First-principles data

[DFT-r2SCAN] Ir-Pd-Cu-Al compound IrPdCuAl [F-43m], -1% uniaxial strain along [110]: lowest optical phonon at the zone centre (negative if imaginary) = 154.4 cm⁻¹
[DFT-r2SCAN] bcc barium, -3% biaxial strain in the (001) plane: density of states within about 0.2 eV of the Fermi level = 1.251 states/eV per atom, mean Fermi velocity = 3.930 10⁵ m/s, Drude plasma energy (mean over directions) = 2.979 eV, Drude plasma energy (in the basal plane) = 2.936 eV, Drude plasma energy (along c) = 3.063 eV, resistivity times mean free path, ρλ (mean over directions) = 24.21 10⁻¹⁶ Ω m²
[PET-OMat-S (machine-learned potential)] V-Ni-Zn compound VNi2Zn [P4/mmm]: formation energy = -0.23 eV/atom
[DFT-PBEsol] bismuth tantalum niobium oxide Bi2TaNbO8 [P2]: electron effective mass = 1.32 m_e
[DFT-PBEsol] calcium silver zinc silicide CaAgZnSi2 [I-4m2], +1.5% biaxial strain in the (001) plane: density of states within about 0.2 eV of the Fermi level = 0.216 states/eV per atom, energy relative to the unstrained cell = 3.562 meV/atom, mean in-plane stress, positive in tension = 2.119 GPa
[DFT-PBEsol] Sc3CoIn2 [P4/mmm], -1.2% biaxial strain in the (110) plane: magnetic moment = 0.06 μB/atom
[optB86b-vdW] Nb2Hf2GeSi [P4mm]: volume = 17.9 Å³/atom
[DFT-r2SCAN] LaCuS2 [P3m1], at 3 GPa: volume = 21.8 Å³/atom [measured: LaCuS2 (P21/c) at ambient pressure: volume 20.86 Å³/atom (diffraction)]